compound	space group	theory	energy of formation [eV per atom]	observed
osmium oxide (OsO₄)	#15	revPBE+D3	-1.0	formation enthalpy -393.7 kJ/mol (monoclinic, 298 K)
NH4Cl	P-43m	r2SCANh	-0.7	NH4Cl (solid, Pm-3m): formation enthalpy -314.4 kJ/mol (298 K)
lutetium silicide (Lu₅Si₃)	#193	LAK	-0.7	-
lanthanum telluride (LaTe₃)	#63	PBE+D3	-1.1	-
Ni2SiO4	Fd-3m	r2SCAN0	-2.4	formation enthalpy -1390 kJ/mol, or -2.058 eV/atom (powder, 298.15 K)
Cr2N	P-31m	RPBE	-0.3	formation enthalpy -31 kcal/mol
AgIO₃	#29	rVV10	-0.4	formation enthalpy -171.21 kJ/mol
cesium dysprosium zinc telluride (CsDyZnTe₃)	#63	PBE	-1.1	-
rubidium lead chloride (RbPb₂Cl₅)	#14	RPBE	-1.4	-
defect chalcopyrite Ga₂HgSe₄	#82	r2SCAN	-0.6	-
RbPSe₆	#29	HSEsol	-0.4	-
tetragonal scheelite VBiO₄	-	B3LYP	-2.1	-